DFT results

Experiment gives Pb0.5Sr0.5TiO3 (alloy) an optical gap of 3.55 eV (film).
Task: estimate the HISS result for the neutral O vacancy (V_O) (site 6 of 6) in Ti₂PbSrO₆ in C2/m (40 atoms per supercell).
Answer: calculated width of the largest electronic gap close to EF 2.203 eV and calculated energy gap between occupied and unoccupied states 1.981 eV

When Ag0.5In0.5ZnS2 (alloy) is measured, the optical gap is 1.95 eV (solid solution of ZnS and AgInS2).
Q: What does HSE06 hybrid DFT give for AgZn2InS4 in I-42m?
A: The calculated width of the largest electronic gap close to EF is 2.183 eV and the calculated energy gap between occupied and unoccupied states is 2.183 eV.

In the lab, undoped CuAlCl4 (P-42c) shows an optical gap of 4.3 eV (powder, diffuse reflectance edge).
Task: estimate the HSE06 hybrid DFT result for Zn substituting for Cu (Zn_Cu) in CuAlCl₄ (cuprous aluminum tetrachloride) in I4̄ (Zn doping level: 12.5%).
Answer: calculated width of the largest electronic gap close to EF 1.827 eV, calculated energy gap between occupied and unoccupied states 1.530 eV, net μ_spin per cell 1 μB and largest local spin magnetic moment μ_spin 0.472 μB

When In2BaO4 (monoclinic, P21/c) is measured, the band gap is 2.8 eV (powder, diffuse reflectance).
Task: estimate the optB86b-vdW result for In₂BaO₄ in P2₁/m.
Answer: calculated width of the largest electronic gap close to EF 2.235 eV and calculated energy gap between occupied and unoccupied states 2.235 eV

Task: estimate the evGW0@r²SCAN result for Ti₂CaSrO₆ in I4̄2m.
Answer: calculated width of the largest electronic gap close to EF 3.744 eV and calculated energy gap between occupied and unoccupied states 3.744 eV

Task: estimate the HSE12 result for Sb substituting for Se (Sb_Se) (14-fold site) in La₄N₂Se₃ in C2/c (on 1 of 12 sublattice sites) (remark: doubtful).
Answer: calculated width of the largest electronic gap close to EF 0.978 eV

Task: estimate the HSE06 hybrid DFT result for B substituting for Be in BeH2O2 in P212121 (1 in 8).
Answer: calculated width of the largest electronic gap close to EF 6.563 eV and calculated energy gap between occupied and unoccupied states 0.000 eV

Task: estimate the HSE06 hybrid DFT result for Pb substituting for Sn (Pb_Sn) in ordered Si₀.₅Ge₀.₃₇₅Sn₀.₁₂₅ in C2 (on 1 of 6 sublattice sites).
Answer: calculated width of the largest electronic gap close to EF 0.365 eV and calculated energy gap between occupied and unoccupied states 0.365 eV